DFT results

Formula & Symmetry & Case & Functional & Result & observed \\
\hline
OsTeTh₂ & P6₃/mmc & - & r2SCAN+rVV10 & total magnetic moment per atom 0.00 μB per atom & - \\
CaIn2TiO6 & Pnma & - & r2SCAN meta-GGA & density ρ 5.57 g/cm³; signed distance to the hull of all other phases (positive above) 112 meV per atom; cohesive energy 5.40 eV/atom & - \\
Pt2Si & P-62m & - & r2SCAN meta-GGA & density ρ 15.90 g/cm³; signed distance to the hull of all other phases (positive above) 122 meV per atom; cohesive energy 5.99 eV/atom; Fermi-level density of states 0.18 per eV per atom & density = 16.271 g/cm³ (β, Fe2P type, X-ray density) \\
CaNaO₆OsSi & P2₁ & - & HSE06 hybrid DFT & cell volume per atom 10.0 Å^3/atom & - \\
VSb3S6 & P21/m & - & r2SCAN+rVV10 & computed direct band gap 0.51 eV & - \\
Co₉Ta₂Ti & P6₃/mmc & treated as non-magnetic & r2SCAN meta-GGA & cell volume per atom 11.5 Å^3/atom & - \\
Au₇BiCr & Amm2 & - & r2SCAN meta-GGA & total magnetic moment per atom 0.00 μB per atom & - \\
Al₃Cu₄FeO₈ & P2/m & - & r2SCAN+U & enthalpy of formation -2.10 eV/atom & - \\
BaI₄Rb₂ & I4̄2d & - & diffusion Monte Carlo on cohesion (with LDA's fixed nodes, against r2SCAN) & DMC correction to the cohesive energy 0.12 eV/atom & - \\
monoclinic vanadium dioxide & P2₁/c & - & r2SCAN+U & incompressibility 197 GPa & bulk modulus = 194 GPa (monoclinic M1, single crystal, 300 K, single-crystal XRD equation of state) \\
Cl₆CoTh & P2₁/c & - & r2SCAN+U+rVV10 & enthalpy of formation -1.94 eV/atom & - \\
O₅RhSr₂ & P2₁2₁2₁ & - & r2SCAN meta-GGA & modulus of rigidity 48 GPa; Young's modulus 123 GPa & - \\